Simulation summary

Calculations on Hf$_{2}$C$_{3}$ [Cmcm] (cell parameters taken from Hf$_{2}$B$_{3}$) with GGA-PBEsol yield a theoretical E$_{gap}$ of 0.00 eV. With DD-RSH-CAM, we obtain for C$_{24}$H$_{56}$BiI$_{9}$N$_{4}$ [P$\bar{1}$] a theoretical E$_{gap}$ of 3.93 eV. Experimentally, C24H56BiI9N4 (P-1) has an optical gap of 1.58 eV (absorption onset). Calculations on CaZrIrAl [F$\bar{4}$3m] with HSEsol yield a theoretical E$_{gap}$ of 1.72 eV. Calculations on MnPt$_{3}$ [P4/mmm] (+2.4% biaxial strain parallel to (001), zero out-of-plane strain) with v2-sregTM yield a theoretical E$_{gap}$ of 0.00 eV. Calculations on Rb$_{2}$TeBr$_{2}$Cl$_{2}$I$_{2}$ [C2/m] (-4.5% strain along the [010] axis, no transverse cell relaxation) with HSE yield a theoretical E$_{gap}$ of 2.37 eV. With HISS, we obtain for Co$_{2}$Ag$_{2}$Ir$_{3}$ [Cm] ((001) biaxial strain, ε = +0.8%) a theoretical E$_{gap}$ of 0.00 eV. With r²SCAN, we obtain for Rb$_{2}$CdPbTe$_{4}$ [P4/nbm] a theoretical E$_{gap}$ of 0.21 eV. With GGA-PBEsol, we obtain for Cd4Mn6TeS3Se6 [Pm] (spins alternating (010) planes) a theoretical E$_{gap}$ of 0.58 eV. Calculations on Ca$_{2}$Pd$_{4}$As$_{3}$Sb [P$\bar{4}$m2] with HSE yield a theoretical E$_{gap}$ of 0.00 eV. Calculations on ordered Ga$_{0.25}$Al$_{0.75}$As [P$\bar{4}$3m] with DFT-LDA yield a theoretical E$_{gap}$ of 1.07 eV. Experiment gives Ga0.25Al0.75As (alloy, F-43m) a band gap of 2.0 eV (300 K, indirect, Schottky barrier photoresponse). With GGA-PBEsol, we obtain for Ta3Nb2VAs3P3 [C2] (+1.5% uniaxial strain along [001]) a theoretical E$_{gap}$ of 0.00 eV. Calculations on SrInCuS$_{2}$Se [Cmcm] with SCAN0 yield a theoretical E$_{gap}$ of 2.09 eV.